Simulation summary

[HSE06 with spin–orbit coupling] tetragonal CaLa2N6Ta2 (No. 139), hole transport: Seebeck coefficient (1e+18 cm⁻³ doping, 900 K) = 68 μV/K, Seebeck coefficient (1e+19 cm⁻³ doping, 900 K) = 412 μV/K, Seebeck coefficient (1e+20 cm⁻³ doping, 900 K) = 236 μV/K, Seebeck coefficient (1e+21 cm⁻³ doping, 900 K) = 88 μV/K
[r2SCAN+rVV10] orthorhombic germanium(II) sulfide (No. 62), at 300 kelvin: κL along a = 1.9 W m⁻¹ K⁻¹, κph ∥ b = 11 W m⁻¹ K⁻¹, lattice part of the thermal conductivity along c = 4.2 W m⁻¹ K⁻¹ [experiment: thermal conductivity = 2 W/(m K) (single crystal, 298 K, approximate)]
[r2SCAN+U] orthorhombic O5PW (No. 19): W-projected ⟨ωph⟩ = 195 cm⁻¹, P-projected ⟨ωph⟩ = 659 cm⁻¹, O-projected ⟨ωph⟩ = 506 cm⁻¹
[r2SCAN+U] monoclinic F7FeSr2 (No. 14) (remark: without LO-TO splitting): top zone-centre optical mode = 490 cm⁻¹
[PBEsol with spin–orbit coupling] Pb (Fm-3m): electron–phonon coupling constant λ = 1.57, critical temperature for superconductivity = 6.5 K, superconducting critical temperature Tc (anisotropic calculation) = 6.6 K, McMillan superconducting critical temperature = 6.1 K, Allen–Dynes Tc = 6.7 K, superconducting energy gap = 1.2 meV [experiment: electron–phonon coupling constant = 1.55 (fcc), superconducting temperature = 7.2 K (roughly)]
[r2SCAN with spin–orbit coupling] tetragonal InRbTe2 (No. 140), hole transport: Seebeck coefficient (1e+18 cm⁻³ doping, 600 K) = 623 μV/K, Seebeck coefficient (1e+19 cm⁻³ doping, 600 K) = 427 μV/K, Seebeck coefficient (1e+20 cm⁻³ doping, 600 K) = 243 μV/K, Seebeck coefficient (1e+21 cm⁻³ doping, 600 K) = 92 μV/K
[r2SCAN+rVV10] GeAsTe (Pnna), at 300 K: κL along a = 3.3 W m⁻¹ K⁻¹, κph ∥ b = 3.0 W m⁻¹ K⁻¹, lattice part of the thermal conductivity along c = 0.57 W m⁻¹ K⁻¹
[DFT-r2SCAN] tetragonal BaN2SrZn (No. 107): optical permittivity ε_opt = 6.06, ε_ionic = 18.0, refractive index (RI) = 2.46, optical birefringence = 0.527, sub-gap reflectivity R = 0.178, electronic part of the polarisability (αel) = 15.6 Å³ per formula unit
[r2SCAN with spin–orbit coupling] trigonal AsO6VZn (No. 163): electrical conductivity per relaxation time σ/τ of the undoped material at 900 K = 0.00070 ×10¹⁸ per Ω m s
[r2SCAN+U] tetragonal Ba2CaCr2O6 (No. 139), at 300 kelvin: κL along a = 7.6 W m⁻¹ K⁻¹, κph ∥ b = 7.6 W m⁻¹ K⁻¹, lattice part of the thermal conductivity along c = 3.0 W m⁻¹ K⁻¹
[r2SCAN+U] rhombohedral KO8S2V (No. 148), at 300 kelvin: κ_lat = 2.4 W m⁻¹ K⁻¹, lattice thermal conductivity without isotope scattering = 2.4 W m⁻¹ K⁻¹, lattice thermal conductivity κL for 100 nm grains = 2.1 W m⁻¹ K⁻¹, phonon thermal diffusivity = 1.2 mm²/s, volumetric heat capacity at constant volume = 2.06 MJ/(m³ K), heat-capacity-weighted mean anharmonic linewidth relative to frequency (%) = 2.8
[HSE06 with spin–orbit coupling] monoclinic Ga2P4Sr3 (No. 15): intrinsic carrier conc. (T = 900 K) = 1.3e+15 cm^-3
[DFT-HSE06] monoclinic AlCa2Pt2 (No. 15), Al 2p3/2 XPS peak: XPS binding energy referenced to EF = 72.24 eV
[DFT-r2SCAN] CaGeF (R-3m) (remark: without LO-TO splitting): top zone-centre optical mode = 313 cm⁻¹
[r2SCAN with spin–orbit coupling] Hg2P3Cl (C2/c), holes: Seebeck coefficient (1e+18 cm⁻³ doping, 600 K) = 602 μV/K, Seebeck coefficient (1e+19 cm⁻³ doping, 600 K) = 405 μV/K, Seebeck coefficient (1e+20 cm⁻³ doping, 600 K) = 217 μV/K, Seebeck coefficient (1e+21 cm⁻³ doping, 600 K) = 86 μV/K
[DFT-r2SCAN] Sr2Cu(BO3)2 (C2/m), at 600 K: κL along a = 0.97 W m⁻¹ K⁻¹, κph ∥ b = 2.4 W m⁻¹ K⁻¹, lattice part of the thermal conductivity along c = 1.8 W m⁻¹ K⁻¹